We ran DFT-HSE06 on a Cl_O center (4-fold site) in tetragonal SrTiO3 in I4/mcm (1-in-24 replacement) and found that its computed widest band gap in the vicinity of the Fermi level is 3.426 eV and its computed ε(lowest unoccupied) − ε(highest occupied) is 0.000 eV. Experimentally, undoped SrTiO3 (I4/mcm) has a band gap of 3.2 eV (single crystal, 4.2 K, spectroscopic ellipsometry).
When a Ru_Mo center (site 2 of 2) in β′-MoO3 (1-in-8 replacement) is calculated with MS1, the computed widest band gap in the vicinity of the Fermi level is 0.414 eV and the computed ε(lowest unoccupied) − ε(highest occupied) is 0.414 eV. In experiments on undoped MoO3 (orthorhombic alpha-MoO3, Pnma), the band gap is 3.2 eV.
When a Rh_Si center (4-fold site) in γ-Si3N4 in Fd-3m (4.17% Rh-doped) is calculated with TASK, the computed widest band gap in the vicinity of the Fermi level is 2.575 eV and the computed ε(lowest unoccupied) − ε(highest occupied) is 0.000 eV. Experiment gives undoped Si3N4 (γ, spinel, Fd-3m) a band gap of 5.05 eV.
We ran GW (G0W0@HSE06) on an O_i^{0} center in NaRhS2 in R-3m (28-site supercell) and found that its computed widest band gap in the vicinity of the Fermi level is 2.601 eV and its computed ε(lowest unoccupied) − ε(highest occupied) is 2.601 eV.
When ordered Ge0.4375Si0.5625 in Cm is calculated with DFT-HSE06, the computed widest band gap in the vicinity of the Fermi level is 1.026 eV and the computed ε(lowest unoccupied) − ε(highest occupied) is 1.026 eV.
When HMnNiO3 in Cmc21 is calculated with r²SCAN0, the computed widest band gap in the vicinity of the Fermi level is 4.579 eV, the computed ε(lowest unoccupied) − ε(highest occupied) is 4.579 eV and the maximum local spin moment is 3.784 Bohr magnetons.
We ran DFT-HSE06 on a Se_N center (site 2 of 2) in Y2ScN3 in Immm (6.67% Se-doped) and found that its computed widest band gap in the vicinity of the Fermi level is 1.074 eV and its computed ε(lowest unoccupied) − ε(highest occupied) is 0.000 eV.
When an I_Se center in Cd6SeTe5 in P1 (1-in-4 replacement) is calculated with DFT-r2SCAN, the computed widest band gap in the vicinity of the Fermi level is 1.059 eV and the computed ε(lowest unoccupied) − ε(highest occupied) is 0.000 eV.
We ran DFT-HSE06 on Te substituting for S (5-fold site) in Na2GeS3 in P21/c (1 in 12) and found that its computed widest band gap in the vicinity of the Fermi level is 3.209 eV and its computed ε(lowest unoccupied) − ε(highest occupied) is 3.209 eV.
We ran r²SCAN50 on S substituting for Se (6-fold site) in BaMnZnSe3 in Cmcm (1 in 18) (remark: not the ground state) and found that its computed widest band gap in the vicinity of the Fermi level is 4.691 eV, its computed ε(lowest unoccupied) − ε(highest occupied) is 4.691 eV, its net μ_spin per cell is 30 Bohr magnetons and its maximum local spin moment is 4.647 Bohr magnetons.
When P substituting for Si (site 1 of 6) in SnGe3Si6 in Imm2 (1 in 18) is calculated with DFT-HSE06, the computed widest band gap in the vicinity of the Fermi level is 0.203 eV and the computed ε(lowest unoccupied) − ε(highest occupied) is 0.000 eV.
When a Be_Al center in ordered In0.25Ga0.5Al0.25As in Amm2 (1-in-4 replacement) is calculated with DFT-HSE06, the computed widest band gap in the vicinity of the Fermi level is 1.225 eV and the computed ε(lowest unoccupied) − ε(highest occupied) is 0.000 eV.
When TlAu3O6 in C2/m is calculated with HSE06+D3(BJ), the computed widest band gap in the vicinity of the Fermi level is 2.474 eV and the computed ε(lowest unoccupied) − ε(highest occupied) is 2.474 eV.
When a C_Sn center in ordered Si0.5Ge0.4Sn0.1 in Cm (1-in-5 replacement) is calculated with DFT-HSE06, the computed widest band gap in the vicinity of the Fermi level is 0.888 eV and the computed ε(lowest unoccupied) − ε(highest occupied) is 0.888 eV.
When a neutral Li interstitial in RbAg3Te2 in P-3m1 (36-atom cell) is calculated with DFT-HSE06, the computed widest band gap in the vicinity of the Fermi level is 2.208 eV and the computed ε(lowest unoccupied) − ε(highest occupied) is 0.000 eV.
When a Ca_Sc center in Ba2ScAgO4 in P4/mmm (1-in-4 replacement) is calculated with DFT-PBEsol, the computed widest band gap in the vicinity of the Fermi level is 1.990 eV and the computed ε(lowest unoccupied) − ε(highest occupied) is 0.000 eV.
When Y substituting for Bi (site 1 of 2) in SrBi2O4 in C2/m (25% Y) is calculated with GLLB-SC, the computed widest band gap in the vicinity of the Fermi level is 4.517 eV and the computed ε(lowest unoccupied) − ε(highest occupied) is 4.517 eV.
When a H_i^{0} center in SrBeAsH in P4/nmm (32-site supercell) is calculated with DFT-HSE06, the computed widest band gap in the vicinity of the Fermi level is 1.559 eV and the computed ε(lowest unoccupied) − ε(highest occupied) is 0.000 eV.
We ran vdW-DF3-opt1 on alpha-GeTe and found that its computed widest band gap in the vicinity of the Fermi level is 0.473 eV and its computed ε(lowest unoccupied) − ε(highest occupied) is 0.473 eV. Experimentally, it has an optical gap of 0.8 eV (crystalline, approximate absorption edge, probably Burstein-shifted above the true gap).
We ran GW (G0W0@r²SCAN) on a Te_Cl center (site 1 of 3) in WCl4 in C2/m (1-in-24 replacement) (remark: doubtful) and found that its computed widest band gap in the vicinity of the Fermi level is 1.229 eV.
When a Cd_Hg center in Cu2HgSiSeTe3 in Cm (1-in-4 replacement) is calculated with DFT-HSE06, the computed widest band gap in the vicinity of the Fermi level is 0.812 eV and the computed ε(lowest unoccupied) − ε(highest occupied) is 0.812 eV.
When an In_Si center (site 3 of 4) in HfSi2C3 in P3m1 (1-in-16 replacement) is calculated with DFT-HSE06, the computed widest band gap in the vicinity of the Fermi level is 1.146 eV and the computed ε(lowest unoccupied) − ε(highest occupied) is 0.000 eV.
We ran DFT-HSE06 on beta-Ba2TiO4 and found that its computed widest band gap in the vicinity of the Fermi level is 5.794 eV and its computed ε(lowest unoccupied) − ε(highest occupied) is 5.794 eV.
We ran DFT-HSE06 on Au substituting for Zn (site 4 of 4) in Zn4STe3 in P3m1 (1 in 16) (remark: doubtful) and found that its computed widest band gap in the vicinity of the Fermi level is 0.913 eV, its net μ_spin per cell is 0.000 Bohr magnetons and its maximum local spin moment is 0.000 Bohr magnetons.
When ordered Sn0.125Si0.875C in C2 is calculated with DFT (LDA), the computed widest band gap in the vicinity of the Fermi level is 1.452 eV and the computed ε(lowest unoccupied) − ε(highest occupied) is 1.452 eV.
We ran DFT (LDA) on an O_i^{0} center in SnGe6STe6 in Cm (42-site supercell) and found that its computed widest band gap in the vicinity of the Fermi level is 0.289 eV and its computed ε(lowest unoccupied) − ε(highest occupied) is 0.000 eV.
When a Cu_i^{0} center in K2TiWN4 in I-4 (40-site supercell) is calculated with DFT-HSE06, the computed widest band gap in the vicinity of the Fermi level is 2.897 eV and the computed ε(lowest unoccupied) − ε(highest occupied) is 0.000 eV.
We ran DFT-HSE06 on tetragonal SrHfO3 and found that its computed widest band gap in the vicinity of the Fermi level is 5.698 eV and its computed ε(lowest unoccupied) − ε(highest occupied) is 5.698 eV. Measurements on SrHfO3 (cubic perovskite, Pm-3m) find a band gap of 6.1 eV.
We ran DFT-PBEsol on K4AuCuAs2 in C2/m and found that its computed widest band gap in the vicinity of the Fermi level is 0.994 eV and its computed ε(lowest unoccupied) − ε(highest occupied) is 0.994 eV.
When a Sb_Si center in BaAg2SiSTe3 in Cm (1-in-4 replacement) is calculated with optB88-vdW, the computed widest band gap in the vicinity of the Fermi level is 0.265 eV and the computed ε(lowest unoccupied) − ε(highest occupied) is 0.000 eV.
When Cs3CdCl5 in I4/mcm is calculated with DFT-HSE06, the computed widest band gap in the vicinity of the Fermi level is 4.812 eV and the computed ε(lowest unoccupied) − ε(highest occupied) is 4.812 eV.
We ran SCAN0 on KInCl3 in R-3 and found that its computed widest band gap in the vicinity of the Fermi level is 4.302 eV and its computed ε(lowest unoccupied) − ε(highest occupied) is 4.302 eV.